Computed values

compound	space group	system	functional	result	experiment
Al₄AsSb₃	P4̄m2, no. 115	-	PBE0	calculated minimum direct band gap 2.188 eV	-
ZrHfCN	P4/mmm	-	PET-OMat-S (machine-learned potential)	elastic stiffness coefficient c44 148.5 GPa; Poisson's ratio (Hill) 0.216; longitudinal acoustic velocity (polycrystalline average) 6.795 km/s; polycrystalline transverse sound velocity 4.088 km/s; θ_D^el 582.4 K	-
w-BN	P63mc	-	PET-OMAD-S (machine-learned potential)	G_VRH 360.6 GPa; Hill Young's modulus E_H 813.9 GPa; elastic stiffness coefficient c11 881.5 GPa; elastic stiffness coefficient c12 163.5 GPa; elastic stiffness coefficient c13 47.19 GPa; elastic stiffness coefficient c33 1008 GPa	BN (hexagonal, P63/mmc): Young's modulus = 85.495 GPa (ceramic, 298 K, hot-pressed, parallel to pressing); BN (zincblende, F-43m): shear modulus = 410 GPa (ceramic, resonance ultrasound spectroscopy with micromechanics correction)
zinc blende aluminum phosphide	F4̄3m, no. 216	+0.8% isotropic strain within the (110) plane	r2SCAN+D3(BJ)	cell volume per atom 21 Å³ per atom	-